Calculated properties

matlockite-type terbium oxychloride
functional: r2SCAN
remark: 4f moments left out
net magnetization: 0.00 μB per atom

BPH2 in P3m1, (01-13) surface
functional: r2SCAN+rVV10
remark: may be polar
γ_surf: 0.96 J m-2

gallium telluride (GaTe) in No. 164
functional: HSE06
calculated direct band gap: 1.13 eV
lab value: GaTe (P63/mmc): smallest direct gap = 1.45 eV (film, optical transmission)

Sc2MoC3 in No. 164, (01-11) slab
functional: r2SCAN
E_vac − E_F: 2.55 eV

Cs3SbF6 in No. 146, gap: G0W0
functional: the Bethe-Salpeter equation (on r2SCAN's bands, from G0W0's gap)
calculated first bright exciton energy (based on the G0W0 gap): 5.77 eV

perovskite SrVO3, (210) slab
functional: r2SCAN
E_vac − E_F: 3.34 eV

YNiZnSi2 in No. 119
functional: r2SCAN
theoretical density: 5.71 g/cm3
decomposition energy ΔE_d (compound minus competing phases): 27 meV atom⁻¹
crystal binding energy relative to isolated atoms: 4.59 eV atom⁻¹
density of states at the Fermi energy: 0.22 per eV per atom

MnFe3Si4 in R3, double counting: fixed, bands: r2scan, kelvin: 600
functional: r2SCAN+DMFT at 600 K with a fixed double counting, paramagnetic, with an assumed rate for phonons
remark: with mostly assumed scattering
electrical resistivity at 600 K from dynamical mean-field theory: 332 μΩ·cm
thermoelectric power calculated within DMFT at 600 K: 43 uV/K